When Ca$_{5}$Ag$_{4}$Al (P4/mmm) is calculated with DFT (LDA) (remark: doubtful: it includes the strain energy of another functional's geometry), the E$_{f}$ is -0.27 eV per atom.

When Ti$_{3}$Pt$_{2}$NiSi$_{3}$ (P3m1) is calculated with DFT-PBEsol, the V/N is 15.8 A^3/atom.

We ran MACE-MPA-0 (machine-learned potential) on NiCo2Sn2 (Pmma) and found that its G$_{Hill}$ is 56.68 GPa, its Hill Young's modulus E$_{H}$ is 151.0 GPa, its isotropic Poisson ratio (VRH) is 0.333, its longitudinal sound speed in the polycrystalline material is 4.972 km/s, its isotropic aggregate V$_{S}$ is 2.490 km/s and its θ$_{D}$ from the mean sound velocity is 336.9 K.

We ran DFT-PBEsol on Sr4Sb2S (I4/mmm) and found that its E$_{f}$ is -1.27 eV per atom.

We ran v2-sregTM on LaAgBiF (P4/nmm) and found that its average DOS within approximately ±0.2 eV of the Fermi level is 0.032 states/eV per atom.

We ran DFT (LDA) on Sc$_{3}$As$_{2}$Se (P$\bar{3}$m1) (remark: doubtful: it includes the strain energy of another functional's geometry) and found that its E$_{f}$ is -1.58 eV per atom.

We ran DFT-PBEsol on HfGa$_{2}$ (Cmcm) and found that its E$_{f}$ is -0.42 eV per atom.

When Ba$_{2}$In$_{2}$O$_{5}$ (P2$_{1}$/c) is calculated with DFT (r2SCAN), the threshold energy for strong absorption (10 per micrometer) is 3.437 eV, the reflectance at 589 nm is 9.835 %, the refractive index n (λ = 589 nm) is 1.914, the imaginary refractive index (589 nm) is 0.000, the refractive index n (λ = 193 nm) is 1.955 and the imaginary refractive index (193 nm) is 0.664.

When Zr2Au4Cd3 (C2/m) is calculated with PET-MAD-S 1.6 (machine-learned potential), the incompressibility is 106 GPa.

We ran DSH on C$_{2}$H$_{3}$AgClN (P2$_{1}$/m) (at p = 4.5 GPa) and found that its calculated smallest valence-to-conduction band gap at the same k-point is 5.597 eV.

When NbIr$_{2}$Ni (Cmcm) is calculated with MACE-MPA-0 (machine-learned potential), the frequency of the lowest Γ-point optical mode (negative values denote imaginary frequencies) is 85.42 cm^-1.

We ran OFR2 on Sc$_{2}$V$_{3}$Rh (R$\bar{3}$m) and found that its average DOS within approximately ±0.2 eV of the Fermi level is 1.591 states/eV per atom.

We ran PBEsol+DMFT on Mo$_{3}$Co$_{3}$Pt$_{2}$ (Pmm2) and found that its largest lasting magnetic moment of any d shell in the paramagnetic regime is 0.941 μ_B, its max. instantaneous d moment is 1.800 μ_B and its quasiparticle mass renormalisation is 1.993.

When NbSn$_{2}$ (Fddd) is calculated with DFT-PBEsol, the E$_{f}$ is -0.21 eV per atom.

We ran DFT (r2SCAN) on Ruddlesden-Popper Ba$_{2}$SnO$_{4}$ (at p = 3 GPa) and found that its V/N is 16.1 A^3/atom. In experiments on Ba2SnO4 (I4/mmm) at ambient pressure, the volume is 16.17 Å³/atom (diffraction).

When Mg$_{2}$Pb$_{3}$S$_{3}$Se$_{2}$ (Imm2) is calculated with DFT (r2SCAN), the calculated smallest valence-to-conduction band gap at the same k-point is 1.047 eV.

We ran optPBE-vdW on Hf$_{3}$Co$_{3}$Cu$_{4}$ (P3m1) (keeping the Ti$_{3}$Co$_{3}$Cu$_{4}$ lattice) and found that its net spin moment is 0.45 μB/atom.

We ran DFT-PBEsol on Hf2Ir2CoNiAl2 (P-4m2) and found that its V/N is 14.6 A^3/atom.

When Cs2SnClBr5 (I4mm) is calculated with PET-OMat-S (machine-learned potential), the incompressibility is 8 GPa.

We ran DFT-PBEsol on LaRhAl$_{4}$Si$_{2}$ (P4/mmm) and found that its E$_{f}$ is -0.66 eV per atom.

We ran optB88-vdW on PdGe (P6$_{3}$/mmc) and found that its E$_{f}$ is -0.30 eV per atom.

We ran DFT-PBEsol on Ca3Cu2Cd2P4 (P-3m1) and found that its calculated smallest valence-to-conduction band gap at the same k-point is 0.719 eV.

We ran HISS on LuTe (P$\bar{6}$m2) and found that its average DOS within approximately ±0.2 eV of the Fermi level is 0.832 states/eV per atom and its average v$_{F}$ is 4.558 10⁵ m/s.

When Hg$_{2}$Ge$_{2}$PAs$_{3}$ (C2) (+1% biaxial strain in (001), no Poisson relaxation) is calculated with DFT (r2SCAN), the elastic strain energy is 2.114 meV atom⁻¹ and the average in-plane normal stress (+ tensile, − compressive) is 1.458 GPa.

When LaRu$_{2}$GeSi (I4mm) (under biaxial strain of +0.75% in the (001) plane) is calculated with DFT (r2SCAN), the ε$_{⊥}$ (normal to the (001) plane) is -0.650 %.

We ran DD-r2SCANH on Zn$_{2}$SnGeN$_{4}$ (Pmn2$_{1}$) (under biaxial strain of +0.75% in the (010) plane) and found that its calculated band gap is 1.95 eV.

We ran DFT-PBEsol on MnFeHfSi2 (I-4m2) and found that its E$_{f}$ is -0.65 eV per atom.

We ran DFT-PBEsol on MnCuGa$_{2}$ (P4/mmm) and found that its frequency of the lowest Γ-point optical mode (negative values denote imaginary frequencies) is 99.86 cm^-1.

We ran hybrid DFT (HSE06) on La$_{2}$Sn$_{2}$O$_{5}$Se$_{2}$ (I4/mmm) and found that its calculated smallest valence-to-conduction band gap at the same k-point is 0.770 eV and its median optical excitation energy is 6.408 eV.

We ran DFT-PBEsol on DyCuPb (P6$_{3}$mc) and found that its average DOS within approximately ±0.2 eV of the Fermi level is 2.320 states/eV per atom, its spin polarisation of the electronic states near the Fermi level is -91.04 % and its maximum site-projected spin moment is 4.711 μ_B.

When Ba$_{6}$SSe$_{3}$Te$_{2}$ (C2/m) is calculated with DFT-PBEsol, the V/N is 36.9 A^3/atom.

When V$_{5}$CrMn$_{6}$ (Immm) is calculated with DFT (r2SCAN), the average DOS within approximately ±0.4 eV of the Fermi level is 0.570 states/eV per atom.